r2SCAN+rVV10 gives P substituting for Te (3-fold site) in PbSb2Te4 [R-3m] (1 in 16) a substitution energy E_sub of 1.07 eV.
GFN1-xTB (tight binding) predicts that SnSi5C6 [No. 156] has a G_Hill of 123.8 GPa, a modulus of elasticity (Hill average) of 308.1 GPa, an elastic modulus C11 of 396.1 GPa and an elastic modulus C12 of 127.3 GPa.
rev-vdW-DF2 gives GeBiSbTe4 [No. 160] a cell volume per atom of 31.8 A^3/atom.
rev-vdW-DF2 predicts that Si substituting for As in BAs [P63/mmc] (1 in 24) has a unit-cell parameter a of 3.390 Å, a cell length c of 7.212 Å, an average distance from the impurity site to the 3 nearest atoms of 1.943 Å and a per-atom volume change ΔV/V_0 of -1.216 %.
DFT (PBEsol) gives ZrNF [P21/c] a calculated direct band gap of 2.538 eV.
MACE-MPA-0 (machine-learned potential) predicts that AgTlTe [No. 62] has a ΔE_f of -0.24 eV/atom. Measurements on it find a formation enthalpy of -64 kJ/mol (at 298 K, by electromotive force measurements).
rev-vdW-DF2 predicts that a 2D slab of ordered GeS0.5Se0.5 [No. 26] (2 monolayers) has a mean nearest-neighbour distance of 2.478 Å, a thickness between the outermost atoms of 7.990 Å and an average layer-to-layer distance of 5.381 Å.
DFT (PBEsol) gives MnP-type WP [Pnma] (remark: doubtful: it includes the strain energy of another functional's geometry) a ΔE_f of -0.47 eV/atom.
DFT (PBE) gives a 2D slab of 3R-molybdenum disulfide (1L) an ionization potential of 5.85 eV. As measured, MoS2 (2H monolayer, P63/mmc) has an ionisation energy of 6.02 eV (monolayer, UPS).
DFT (PBE) predicts that the (311) surface plane of fcc indium (10.1 Å thick) (remark: doubtful) has an electronic density of states near the Fermi level (within about 0.2 eV) of 0.553 states/eV per atom.
DFT (PBEsol) gives Mg incorporated on the Zn sublattice (next to 5 Pt and 1 Zn) in Pt3Zn3Ge2 [No. 6] (dopant: Mg, 16.7%) an electronic density of states near the Fermi level (within about 0.4 eV) of 0.319 states/eV per atom.
PET-OMat-S (machine-learned potential) gives CoAgAl2 [No. 123] a min. optical phonon freq. at Γ (imag. as negative) of 81.33 1/cm.